Computed values

formula & space group & case & theory & remark & result & measured \\
\hline
TaLaN$_2$O & Fmmm & -1.5% biaxial strain in the (001) plane & GGA-PBEsol & - & calculated smallest direct gap 0.825 eV & unstrained TaLaN2O (alloy, Imma): band gap 2.0 eV (optical measurement) \\
AlGaNAs & P3m1 & - & r²SCAN & - & density 4.653 g/cm³; mean distance to the nearest neighbour 2.059 Å; lattice constant a 3.586 Å; lattice constant c 5.948 Å; mean distance from the As site to its 4 nearest neighbours 2.362 Å & - \\
MnSrBaO$_4$ & I4mm & - & MS-PBEl & - & calculated band gap 1.00 eV & - \\
MnIrCoGe & F-43m & - & GGA-PBEsol & without LO-TO splitting & highest zone-center phonon frequency 251 cm⁻¹ & - \\
C$_5$H$_{10}$N$_2$O$_5$ & C2/c & at 1.5 GPa & GW (G₀W₀@PBEsol) & - & calculated band gap 7.78 eV & - \\
WSSe & P-6m2 & -1% biaxial strain in the (0001) plane & GLLB-SC & - & mean electron effective mass 0.42 electron masses & - \\
wurtz-stannite GaCd$_2$AgS$_4$ & - & -3% biaxial strain in the (001) plane & PBEsol+D3(BJ) & - & hole mass (harmonic mean over directions) 0.398 m_e & - \\
Ba3GeTe4 & P4/mmm & - & r²SCAN & doubtful: two programs disagree under PBEsol & extinction coefficient at 193 nm 1.734 & - \\
AlIn$_5$P$_6$ & Pm & +2.25% biaxial strain in the (010) plane & HSE & - & calculated band gap 1.37 eV & - \\
Bi$_2$NiLa & P4/nmm & - & LDA & doubtful: it includes the strain energy of another functional's geometry & formation energy -0.59 eV per atom & - \\
YRbO$_2$ & R-3m & +2.25% shear strain between [11-20] and [1-100] & LDA & - & calculated band gap 3.31 eV & - \\
Ga$_4$AgNiPt$_2$ & Pm & - & HSE & - & calculated band gap 0.00 eV & - \\
Mg$_3$Cd$_3$S$_2$Se$_4$ & P3m1 & -3% uniaxial strain along [11-20], other dimensions held & LDA & - & calculated band gap 1.17 eV & - \\
B2AsBi & R3m & on the lattice of B2AsSb & r²SCAN & - & shear modulus (Hill average) 97.05 GPa; Young's modulus (Hill average) 236.2 GPa; elastic constant C11 275.4 GPa; elastic constant C12 72.04 GPa; elastic constant C13 59.78 GPa & - \\
HgSbTe$_2$ & Amm2 & - & r²SCAN & - & density of states within about 0.2 eV of the Fermi level 0.403 states/eV per atom; mean Fermi velocity 8.066 10⁵ m/s & - \\
Hg$_4$BeTe$_5$ & I-4 & +2.4% biaxial strain in the (001) plane & GGA-PBEsol & - & calculated band gap 0.00 eV & - \\